Relaxed structures from a DFT study of Ir on Ge's site in GeSi (F-43m); ordered model, neutral

They can include metastable forms, forms that only their symmetry keeps from distorting, and reference structures, such as a clean host or a free molecule. Many lattices were held, and may come from another functional.

A supercell with the defect (31 Ge, 1 Ir and 32 Si atoms, net moment 1 μB), relaxed in r2SCAN:
64
Lattice="0 11.1066 0 -11.1066 0 0 0 0 11.1066" pbc="T T T"
Ge -5.554 0.002 0
Ir 0 0.003 0
Ge -2.764 2.766 0.002
Ge -5.554 5.555 0
Ge 0 5.555 0
Ge -8.343 8.345 0.003
Si -9.771 1.338 1.336
Si -1.336 9.774 1.335
Si -4.163 1.389 1.387
Si -6.946 4.163 1.391
Si -1.387 4.165 1.387
Si -9.72 6.946 1.387
Si -4.161 6.948 1.39
Si -6.944 9.722 1.387
Ge -8.342 0 2.764
Ge -2.765 0.005 2.764
Ge -5.553 2.778 2.776
Ge -0.003 2.766 2.764
Ge -8.331 5.555 2.776
Ge -2.776 5.555 2.776
Ge -11.104 8.345 2.764
Ge -5.554 8.333 2.776
Si -6.945 1.393 4.161
Si -1.387 1.389 4.162
Si -9.716 4.163 4.161
Si -4.165 4.167 4.165
Si -6.942 6.944 4.165
Si -1.391 6.948 4.161
Si -9.719 9.722 4.163
Si -4.161 9.718 4.161
Ge -5.554 0.002 5.553
Ge 0 0.002 5.553
Ge -8.331 2.778 5.553
Ge -2.776 2.778 5.553
Ge -5.554 5.555 5.553
Ge 0 5.555 5.553
Ge -8.331 8.333 5.553
Ge -2.776 8.333 5.553
Si -9.72 1.389 6.944
Si -4.162 1.393 6.945
Si -6.942 4.167 6.942
Si -1.391 4.163 6.945
Si -9.716 6.948 6.945
Si -4.165 6.944 6.942
Si -6.946 9.718 6.945
Si -1.388 9.722 6.944
Ge -8.343 0.005 8.342
Ge -2.765 0 8.342
Ge -11.104 2.766 8.342
Ge -5.554 2.778 8.331
Ge -8.331 5.555 8.331
Ge -2.776 5.555 8.331
Ge -5.554 8.333 8.331
Ge -0.003 8.345 8.342
Si -6.944 1.389 9.719
Si -9.72 4.165 9.719
Si -4.162 4.163 9.716
Si -6.946 6.948 9.716
Si -1.387 6.946 9.719
Si -4.163 9.722 9.719
Si -1.336 1.338 9.77
Si -9.772 9.774 9.771
Ge -8.343 2.766 11.104
Ge -2.764 8.345 11.104

A supercell with the defect (107 Ge, 1 Ir and 108 Si atoms, net moment 1 μB), relaxed in r2SCAN:
216
Lattice="0 16.6599 0 -16.6599 0 0 0 0 16.6599" pbc="T T T"
Ge -5.549 -0.001 0.001
Ge -2.739 2.743 0.004
Ge -8.328 2.777 -0.002
Ge -5.54 5.542 0.002
Ge -13.883 8.332 -0.002
Ge -8.331 8.329 0.002
Ge -2.775 8.331 -0.001
Ge -11.118 11.12 0.002
Ge -5.559 11.1 0.002
Ge -0.001 11.111 0.001
Ge -13.917 13.921 0.004
Ge -8.329 13.885 -0.001
Ge -2.789 13.871 0.012
Ir -0.048 16.612 0.048
Si -15.324 1.336 1.266
Si -9.718 1.387 1.386
Si -4.156 1.381 1.39
Si -12.492 4.168 1.385
Si -6.939 4.162 1.388
Si -1.387 4.164 1.387
Si -15.272 6.942 1.386
Si -9.719 6.941 1.386
Si -4.163 6.941 1.388
Si -12.498 9.721 1.388
Si -6.946 9.714 1.389
Si -1.389 9.719 1.389
Si -15.279 12.504 1.39
Si -9.719 12.497 1.388
Si -4.177 12.483 1.396
Si -12.496 15.273 1.387
Si -6.941 15.271 1.389
Si -1.393 15.267 1.393
Ge -0.004 2.743 2.739
Ge -13.917 16.656 2.739
Ge -8.329 0.001 2.775
Ge -11.109 2.776 2.771
Ge -5.549 2.774 2.774
Ge -13.883 5.551 2.771
Ge -8.33 5.552 2.774
Ge -2.776 5.553 2.776
Ge -11.108 8.33 2.774
Ge -5.554 8.328 2.776
Ge 0.001 8.331 2.775
Ge -13.886 11.111 2.774
Ge -8.332 11.106 2.776
Ge -2.78 11.103 2.78
Ge -11.107 13.884 2.776
Ge -5.557 13.88 2.78
Ge -0.012 13.871 2.789
Ge -2.789 16.648 2.789
Si -12.514 1.389 4.144
Si -15.27 4.146 4.144
Si -6.94 1.386 4.164
Si -1.39 1.381 4.156
Si -9.72 4.163 4.163
Si -4.163 4.163 4.163
Si -12.497 6.94 4.163
Si -6.943 6.939 4.165
Si -1.388 6.941 4.163
Si -15.274 9.72 4.164
Si -9.721 9.717 4.165
Si -4.167 9.714 4.167
Si -12.497 12.497 4.163
Si -6.946 12.493 4.167
Si -1.396 12.483 4.177
Si -15.279 15.27 4.156
Si -9.719 15.272 4.163
Si -4.177 15.263 4.177
Ge -11.118 -0.002 5.54
Ge -0.001 -0.001 5.549
Ge -13.886 2.774 5.547
Ge -2.774 2.774 5.549
Ge -0.002 5.542 5.54
Ge -13.886 13.885 5.549
Ge -8.329 2.776 5.55
Ge -11.106 5.554 5.55
Ge -5.552 5.551 5.552
Ge -13.884 8.331 5.55
Ge -8.33 8.33 5.552
Ge -2.776 8.328 5.554
Ge -11.109 11.108 5.552
Ge -5.554 11.106 5.554
Ge -0.002 11.1 5.559
Ge -8.332 13.884 5.554
Ge -2.78 13.88 5.557
Ge -5.559 16.658 5.559
Si -15.273 1.387 6.939
Si -9.723 1.389 6.935
Si -4.164 1.386 6.94
Si -12.495 4.164 6.937
Si -6.941 4.163 6.941
Si -1.388 4.162 6.939
Si -15.271 6.937 6.935
Si -9.719 6.941 6.941
Si -4.165 6.939 6.943
Si -12.497 9.719 6.941
Si -6.942 9.718 6.942
Si -1.389 9.714 6.946
Si -15.274 12.496 6.94
Si -9.721 12.495 6.943
Si -4.167 12.493 6.946
Si -12.498 15.272 6.939
Si -6.946 15.271 6.946
Si -1.389 15.271 6.941
Ge -13.883 0.002 8.328
Ge -8.331 -0.002 8.331
Ge -2.775 0.001 8.329
Ge -11.106 2.777 8.326
Ge -5.55 2.776 8.329
Ge 0.002 2.777 8.328
Ge -13.882 5.554 8.326
Ge -8.329 5.553 8.329
Ge -2.774 5.552 8.33
Ge -11.106 8.331 8.329
Ge -5.552 8.33 8.33
Ge -0.002 8.329 8.331
Ge -13.884 11.11 8.329
Ge -8.33 11.108 8.33
Ge -2.776 11.106 8.332
Ge -11.108 13.886 8.33
Ge -5.554 13.884 8.332
Ge 0.001 13.885 8.329
Si -12.493 1.389 9.716
Si -6.935 1.389 9.723
Si -1.386 1.387 9.718
Si -15.271 4.167 9.716
Si -9.717 4.165 9.717
Si -4.163 4.163 9.72
Si -12.495 6.943 9.717
Si -6.941 6.941 9.719
Si -1.386 6.941 9.719
Si -15.271 9.725 9.723
Si -9.719 9.719 9.719
Si -4.165 9.717 9.721
Si -12.497 12.497 9.72
Si -6.943 12.495 9.721
Si -1.388 12.497 9.719
Si -15.272 15.274 9.718
Si -9.719 15.274 9.719
Si -4.163 15.272 9.719
Ge -16.656 0.004 11.109
Ge -11.105 0.003 11.105
Ge -5.54 -0.002 11.118
Ge -13.879 2.781 11.1
Ge -8.326 2.777 11.106
Ge -2.771 2.777 11.109
Ge -16.657 5.555 11.105
Ge -11.105 5.555 11.105
Ge -5.55 5.554 11.106
Ge -13.882 8.334 11.106
Ge -8.329 8.331 11.106
Ge -2.774 8.33 11.108
Ge -11.106 11.11 11.106
Ge -5.552 11.108 11.109
Ge -0.002 11.12 11.118
Ge -13.883 13.889 11.109
Ge -8.33 13.886 11.108
Ge -2.776 13.884 11.107
Si -15.265 1.395 12.491
Si -9.716 1.389 12.493
Si -4.144 1.39 12.514
Si -12.493 4.167 12.493
Si -6.937 4.164 12.495
Si -1.385 4.168 12.492
Si -15.271 6.944 12.493
Si -9.717 6.943 12.495
Si -4.163 6.94 12.497
Si -12.495 9.723 12.495
Si -6.941 9.719 12.497
Si -1.388 9.721 12.498
Si -15.27 12.516 12.514
Si -9.72 12.497 12.497
Si -4.163 12.497 12.497
Si -12.492 15.275 12.492
Si -6.939 15.272 12.498
Si -1.387 15.273 12.496
Ge -13.881 0.008 13.881
Ge -8.328 0.002 13.883
Ge -16.652 2.779 13.881
Ge -11.1 2.781 13.879
Ge -5.547 2.774 13.886
Ge -13.879 5.56 13.879
Ge -8.326 5.554 13.882
Ge -2.771 5.551 13.883
Ge -11.106 8.334 13.882
Ge -5.55 8.331 13.884
Ge 0.002 8.332 13.883
Ge -13.886 11.113 13.886
Ge -8.329 11.11 13.884
Ge -2.774 11.111 13.886
Ge -11.109 13.889 13.883
Ge -5.549 13.885 13.886
Ge -0.004 13.921 13.917
Ge -2.739 16.656 13.917
Si -1.266 1.336 15.324
Si -12.491 1.395 15.264
Si -6.939 1.386 15.273
Si -4.144 4.146 15.27
Si -15.265 4.169 15.264
Si -9.716 4.167 15.271
Si -12.493 6.944 15.271
Si -6.935 6.937 15.271
Si -1.386 6.942 15.272
Si -15.273 9.721 15.273
Si -9.723 9.725 15.271
Si -4.164 9.72 15.274
Si -12.514 12.516 15.27
Si -6.94 12.496 15.274
Si -1.39 12.504 15.279
Si -9.718 15.274 15.272
Si -4.156 15.27 15.279
Si -15.324 15.394 15.324
Ge -11.109 0.004 16.656
Ge -13.881 2.779 16.652
Ge -16.656 5.551 16.656
Ge -11.105 5.555 16.657

A supercell with the defect (31 Ge, 1 Ir and 32 Si atoms, net moment 1 μB), relaxed in HSE06 with r2SCAN's correction to the forces for the k-mesh:
64
Lattice="0 11.0927 0 -11.0927 0 0 0 0 11.0927" pbc="T T T"
Ge -5.545 0 -0.001
Ge -2.758 2.76 0.004
Ge 0 5.548 0
Ge -8.333 8.335 0.004
Ir -0.003 11.091 0.003
Si -9.756 1.337 1.331
Si -1.342 9.751 1.342
Si -4.159 1.384 1.387
Si -6.937 4.156 1.389
Si -1.387 4.157 1.387
Si -9.709 6.934 1.387
Si -4.158 6.935 1.39
Si -6.935 9.706 1.387
Ge -2.762 0.003 2.762
Ge -5.545 2.773 2.771
Ge -0.004 2.76 2.758
Ge -8.319 5.547 2.771
Ge -2.772 5.546 2.772
Ge -11.089 8.331 2.762
Ge -5.546 8.32 2.772
Ge -8.333 11.089 2.758
Si -6.938 1.388 4.155
Si -1.387 1.384 4.158
Si -9.705 4.154 4.155
Si -4.161 4.158 4.161
Si -6.935 6.932 4.161
Si -1.39 6.935 4.158
Si -9.708 9.706 4.159
Si -4.158 9.702 4.158
Ge -5.546 0.001 5.546
Ge 0 0 5.545
Ge -8.319 2.774 5.544
Ge -2.771 2.773 5.545
Ge -11.091 5.547 5.546
Ge -5.546 5.547 5.546
Ge -8.319 8.321 5.546
Ge -2.772 8.32 5.546
Si -9.707 1.385 6.934
Si -4.155 1.388 6.938
Si -6.934 4.159 6.934
Si -1.389 4.156 6.937
Si -9.705 6.938 6.939
Si -4.161 6.932 6.934
Si -6.937 9.703 6.937
Si -1.387 9.706 6.935
Ge -8.329 0.006 8.329
Ge -11.086 2.764 8.329
Ge -5.544 2.774 8.319
Ge -8.319 5.549 8.319
Ge -2.771 5.547 8.319
Ge -5.545 8.322 8.319
Ge -0.004 8.335 8.333
Ge -2.758 11.089 8.333
Si -6.934 1.385 9.707
Si -9.707 4.159 9.707
Si -4.155 4.154 9.705
Si -6.939 6.938 9.705
Si -1.387 6.934 9.709
Si -4.159 9.706 9.708
Si -1.331 1.337 9.756
Si -9.756 9.762 9.756
Ge -8.329 2.764 11.087
Ge -5.546 5.547 11.092
Ge -2.762 8.331 11.089

A supercell with the defect (31 Ge, 1 Ir and 32 Si atoms, net moment 1 μB), relaxed in PBEsol with r2SCAN's correction to the forces for the k-mesh:
64
Lattice="0 11.1205 0 -11.1205 0 0 0 0 11.1205" pbc="T T T"
Ge -5.56 0.001 -0.001
Ge -8.359 2.761 0.003
Ge -2.77 2.771 0.001
Ge -5.558 5.562 0.003
Ge 0.001 5.561 -0.001
Ge -8.35 8.351 0.001
Si -9.792 1.328 1.344
Si -1.317 9.804 1.317
Si -4.169 1.389 1.389
Si -6.956 4.164 1.393
Si -1.389 4.167 1.389
Si -9.731 6.952 1.389
Si -4.162 6.959 1.39
Si -6.953 9.732 1.389
Ge -8.35 0 2.77
Ge -2.759 0.004 2.759
Ge -5.56 2.78 2.78
Ge -0.001 2.771 2.77
Ge -8.34 5.56 2.78
Ge -2.778 5.563 2.778
Ge -5.557 8.343 2.778
Ge -11.116 8.362 2.759
Si -6.953 1.393 4.171
Si -1.389 1.389 4.168
Si -9.727 4.167 4.171
Si -4.169 4.172 4.169
Si -6.949 6.951 4.169
Si -1.39 6.959 4.162
Si -9.731 9.732 4.169
Si -4.162 9.73 4.162
Ge 0.001 0.001 5.56
Ge -8.343 2.778 5.564
Ge -2.78 2.78 5.56
Ge -5.56 5.56 5.56
Ge -0.003 5.562 5.559
Ge -8.34 8.34 5.56
Ge -2.778 8.343 5.557
Ge -5.558 11.117 5.558
Si -4.169 6.951 6.949
Si -9.735 1.386 6.959
Si -4.171 1.393 6.953
Si -6.952 4.169 6.952
Si -1.393 4.164 6.956
Si -9.728 6.95 6.954
Si -6.956 9.727 6.956
Si -1.389 9.732 6.953
Ge -2.77 0 8.35
Ge -5.564 2.778 8.343
Ge -8.343 5.556 8.343
Ge -2.78 5.56 8.34
Ge -5.56 8.34 8.34
Ge -0.003 2.761 8.359
Ge -0.001 8.351 8.35
Ge -8.359 11.117 8.359
Si -6.959 1.386 9.735
Si -9.735 4.162 9.735
Si -4.171 4.167 9.727
Si -6.954 6.95 9.728
Si -1.389 6.952 9.731
Si -4.169 9.732 9.731
Si -1.344 1.328 9.792
Si -9.793 9.778 9.793
Ir -11.112 0.01 11.112
Ge -2.759 8.362 11.116
